HSE06 gives brucite-type CoH$_{2}$O$_{2}$ a largest local spin magnetic moment μ$_{spin}$ of 2.744 Bohr magnetons.

rSCAN predicts that AcFeIO$_{6}$ (P312) has a largest local spin magnetic moment μ$_{spin}$ of 3.954 Bohr magnetons.

As measured, unstrained Cl3CsV (CsNiCl3 type, P63/mmc) has an ordered moment of 1.9 μB (single crystal, for V, extrapolated to 0 K). N12 gives Cl$_{3}$CsV (P6$_{3}$/mmc) ((0001) plane strained biaxially by +1%) (remark: doubtful: the run may have ended in a false, metastable or unconverged electronic or spin state) a largest local spin magnetic moment μ$_{spin}$ of 1.948 Bohr magnetons, an E$_{strain}$ of 0.185 meV per atom and a mean biaxial stress (tension positive) of 0.252 GPa.

HSE03 predicts that In$_{2}$MnS$_{2}$Se$_{2}$ (C2) (parallel spins) has a largest local spin magnetic moment μ$_{spin}$ of 4.418 Bohr magnetons.

HSE06 gives BaCu$_{3}$O$_{4}$ (Cmmm) (+0.75% [001] uniaxial strain) (remark: doubtful) a largest local spin magnetic moment μ$_{spin}$ of 0.647 Bohr magnetons.

PBEsol+SOC predicts that Cl$_{6}$MgMn$_{2}$ (C2/m) (remark: not the ground state) has a largest local spin magnetic moment μ$_{spin}$ of 4.434 Bohr magnetons and a magnitude of the largest atomic orbital magnetic moment of 0.003 Bohr magnetons.

vdW-DF-cx gives BaFeLaO$_{6}$Sn (Pc) (remark: not the ground state) a largest local spin magnetic moment μ$_{spin}$ of 3.990 Bohr magnetons.

HSE06 gives Hg$_{2}$MnN$_{4}$P (Fmm2) a largest local spin magnetic moment μ$_{spin}$ of 3.603 Bohr magnetons.

As measured, unstrained MnGa2Se4 (I-4) has an ordered moment of 4.8 μB (for Mn, neutron powder diffraction at 4.2 and 3 K). PBEsol predicts that MnGa2Se4 (I-4) (+1% uniaxial strain along [001], other dimensions held) has a largest local spin magnetic moment μ$_{spin}$ of 4.066 Bohr magnetons, a median energy of optical excitations of 4.372 eV, an E$_{strain}$ of 0.280 meV per atom and a uniaxial tensile stress (negative in compression) of 0.583 GPa.

PBE+U gives F$_{6}$Hg$_{2}$Mn$_{2}$O (Fd-3m) a largest local spin magnetic moment μ$_{spin}$ of 4.600 Bohr magnetons.

HSE06 gives Br$_{4}$FeNa$_{2}$ (Cmmm) (uud spin arrangement) a largest local spin magnetic moment μ$_{spin}$ of 3.639 Bohr magnetons.

LDA gives KCdCrBr6 (P312) a largest local spin magnetic moment μ$_{spin}$ of 2.711 Bohr magnetons, a MAE (positive for easy axis) of 0.000 meV per atom, a MCA energy density (+ easy axis, − easy plane) of 0.001 MJ/m³ and an element-resolved orbital moment for the most magnetic element of 0.020 Bohr magnetons.